Simulation summary

Task: estimate the LDA result for B2 ScCd in Pm-3m.
Answer: average volume per atom 20.2 Å3/atom

Task: estimate the LDA result for ZnGeO₂ in P4/nmm.
Answer: average volume per atom 12.7 Å3/atom

Q: What does CHGNet 0.3.0 (machine-learned potential) give for Nb₅MoN₆ in P6̄m2 (-2% biaxial strain parallel to (0001))?
A: The average volume per atom is 10.6 Å3/atom.

Q: What does PET-OMat-S (machine-learned potential) give for ZrMo₃N₄ in C2/m?
A: The average volume per atom is 10.7 Å3/atom.

Task: estimate the GFN1-xTB (tight binding) result for ordered CuCl₀.₂₅I₀.₇₅ in Cm (0.5 GPa).
Answer: average volume per atom 27.2 Å3/atom

Task: estimate the PBE result for Si3GeO8 in R-3.
Answer: average volume per atom 8.0 Å3/atom

Q: What does WC give for SnOS in P4/nmm?
A: The average volume per atom is 15.8 Å3/atom.

When In5Cl9 (R-3c) at ambient pressure is measured, the volume is 28.01 Å³/atom (diffraction).
Task: estimate the PET-OMat-S (machine-learned potential) result for In5Cl9 in R-3c (at 3 GPa).
Answer: average volume per atom 25.6 Å3/atom

Task: estimate the PET-MAD-S 1.6 (machine-learned potential) result for Ta₅TiC₆ in Cmmm (uniaxial strain ∥ [100]: -1.5%).
Answer: average volume per atom 10.8 Å3/atom

As measured, Lu2O3 (I213) has a volume of 13.94 Å³/atom (diffraction).
Q: What does r²SCAN give for Lu₂O₃ (lutetium oxide) in P3̄m1?
A: The average volume per atom is 12.7 Å3/atom.

Task: estimate the PBE+U result for CoFeF₅ in P2₁/c.
Answer: average volume per atom 13.7 Å3/atom

Task: estimate the MACE-MPA-0 (machine-learned potential) result for ZrPb₂O₆ in C222.
Answer: average volume per atom 27.0 Å3/atom

Task: estimate the PBE result for Zn3V2O8 in Cmce (+2.4% biaxial strain in the (100) plane).
Answer: average volume per atom 11.9 Å3/atom

Task: estimate the PET-OMAD-S (machine-learned potential) result for Te₂MoO₉ in P3̄m1 (3 GPa).
Answer: average volume per atom 14.2 Å3/atom

Task: estimate the PBEsol result for Cs₂CuScCl₆ in P3̄m1.
Answer: average volume per atom 26.8 Å3/atom

Task: estimate the MACE-MPA-0 (machine-learned potential) result for Pb2ZrHfO6 in P4/mmm.
Answer: average volume per atom 14.6 Å3/atom

Task: estimate the rVV10 result for FeBr₃ (iron(III) bromide) in R3̄ (+2.4% biaxial strain parallel to (0001)).
Answer: average volume per atom 28.0 Å3/atom

Q: What does r²SCAN give for InAl₂ in Cmcm?
A: The average volume per atom is 20.1 Å3/atom.

Experiment gives unstrained Pb7Bi4Se13 (C2/m) a volume of 28.80 Å³/atom (300 K, diffraction).
Q: What does PBEsol give for Pb7Bi4Se13 in C2/m (+1% uniaxial strain along [100])?
A: The average volume per atom is 28.6 Å3/atom.

Q: What does PBEsol give for MnFePd₃Pt₃ in Amm2?
A: The average volume per atom is 14.3 Å3/atom.

Measurements on Au (Fm-3m) find a volume of 16.88 Å³/atom (293 K, diffraction).
Task: estimate the SCAN result for Au (gold) in Im3̄m.
Answer: average volume per atom 17.1 Å3/atom

Q: What does PET-OMat-S (machine-learned potential) give for K2ClBr in R-3m (+1.5% biaxial strain in the (0001) plane)?
A: The average volume per atom is 35.6 Å3/atom.

Task: estimate the PET-OMat-S (machine-learned potential) result for CoPd in R-3m (+2.25% uniaxial strain along [0001]).
Answer: average volume per atom 13.5 Å3/atom

Task: estimate the rev-vdW-DF2 result for Ge₂ScSbTe₅ in R3m.
Answer: average volume per atom 29.8 Å3/atom